First-principles data

## Li2TlCl3 in #71, (010) facet, 5.1 Å slab
HSE06 results
calculated smallest direct gap: 5.559 eV

## IrInO4 in P2/c
HSE06 results
remark: doubtful
calculated smallest direct gap: 0.288 eV

## LaCoC in #14, (001) facet, 11.1 Å slab
HSE12s+SOC results
remark: doubtful
calculated smallest direct gap: 0.361 eV

## Rb2SrSn2Se4 in #12
HISS results
calculated smallest direct gap: 1.386 eV

## CsNa2H3 in #71, (100) facet, 8.2 Å slab
PBEsol results
calculated smallest direct gap: 3.016 eV

## HfZrS2Te2 in #8, nanosheet, 1 layer thick
HSE06+D3(BJ) results
calculated smallest direct gap: 0.768 eV

## InGaAs2 in Pmc21, (010) surface, 7.2 Å film
HSE06 results
calculated smallest direct gap: 1.674 eV
experiment: Ga0.5In0.5As (alloy, F-43m): band gap = 0.72 eV (polycrystal, 300 K, direct, n = 5e16 to 2.5e18 cm-3, photoconductivity)

## CsI2Br in #62, (001) facet, 14.5 Å slab
HSE06 results
calculated smallest direct gap: 3.101 eV

## Mg3BN3 in #123, (110) facet, 8.7 Å slab
HSE06 results
calculated smallest direct gap: 2.009 eV

## Na2CrO4 in #121, (100) facet, 8.3 Å slab
WC results
calculated smallest direct gap: 2.770 eV

## KNa2P in #59, (100) facet, 4.9 Å slab
HSE12 results
calculated smallest direct gap: 1.032 eV

## Cs2PtH4 in #136
HSE12s results
calculated smallest direct gap: 4.400 eV

## CsAlSe2 in #15, (001) facet, 22.2 Å slab
HSEsol results
calculated smallest direct gap: 3.454 eV

## CdZn2SeTe2 in #119, (100) facet, 8.6 Å slab
HSEsol results
calculated smallest direct gap: 2.089 eV

## SiBiTe3 in R-3, sheet, 3 layers
sX-LDA results
calculated smallest direct gap: 1.317 eV
experiment: bulk SiBiTe3 (R-3): band gap = 0.25 eV (infrared absorption edge)

## KNaPdS2 in #36, (010) facet, 16.5 Å slab
PBEsol results
calculated smallest direct gap: 0.692 eV